Compound; Symmetry; Case; Functional; Result; observed
CuRu3; P4/mmm, tetragonal; -; PBEsol; "C13 225.2 GPa; C33 345.5 GPa; C44 191.3 GPa; Drude plasma energy ħω_p averaged over directions 7.114 eV; intraband plasma energy for polarisation parallel to the basal plane 7.851 eV; Drude ħω_p (c-axis component) 5.340 eV"; -
SrMg2N2; P-3m1, trigonal; biaxially strained by +1.6% in the (0001) plane; PBEsol; "C13 48.76 GPa; C33 175.6 GPa; C44 82.70 GPa; E(ε) − E(0) 4.622 meV atom⁻¹; average in-plane normal stress (+ tensile, − compressive) 3.260 GPa; νH 0.187"; -
AlIrAgCu; P3m1, trigonal; -; r²SCAN; "C13 98.42 GPa; C33 276.0 GPa; C44 47.78 GPa; Drude plasma energy ħω_p averaged over directions 6.357 eV; intraband plasma energy for polarisation parallel to the basal plane 6.571 eV; Drude ħω_p (c-axis component) 5.906 eV"; -
LiCu2; P6/mmm, hexagonal; -; r²SCAN; "C13 26.70 GPa; C33 205.9 GPa; C44 4.85 GPa; Drude plasma energy ħω_p averaged over directions 7.905 eV; intraband plasma energy for polarisation parallel to the basal plane 7.476 eV; Drude ħω_p (c-axis component) 8.699 eV"; -
ordered Hf0.5Ti0.5C; P4/mmm, tetragonal; -; PBEsol; "C13 106.6 GPa; C33 545.3 GPa; C44 169.5 GPa; Drude plasma energy ħω_p averaged over directions 3.499 eV; intraband plasma energy for polarisation parallel to the basal plane 3.477 eV; Drude ħω_p (c-axis component) 3.541 eV"; -
WMo2Pt; P4/mmm; -; PBEsol; "C13 249.1 GPa; C33 391.5 GPa; C44 193.1 GPa; Drude plasma energy ħω_p averaged over directions 7.697 eV; intraband plasma energy for polarisation parallel to the basal plane 7.565 eV; Drude ħω_p (c-axis component) 7.956 eV"; -
Tl; P6_3/mmc, hexagonal; external pressure of 0.5 GPa; PBEsol; "C13 32.84 GPa; C33 66.08 GPa; C44 10.19 GPa; νH 0.421; polycrystalline longitudinal sound velocity 2.002 km/s; polycrystalline shear wave velocity 0.739 km/s"; "Tl (P63/mmc) at ambient pressure: C13 29 GPa (single crystal, 300 K, ultrasonic pulse-echo), C33 52.8 GPa (single crystal, 300 K), C44 7.26 GPa (single crystal, 300 K), longitudinal speed of sound 1630 m/s, or 1.63 km/s (293 K), transverse speed of sound 480 m/s; Tl (α-Tl, hcp, P63/mmc) at ambient pressure: Poisson's ratio 0.45"
TaRuNiAl; P4mm, tetragonal; -; PBEsol; "C13 201.0 GPa; C33 251.9 GPa; C44 91.23 GPa; Drude plasma energy ħω_p averaged over directions 4.681 eV; intraband plasma energy for polarisation parallel to the basal plane 4.746 eV; Drude ħω_p (c-axis component) 4.547 eV"; -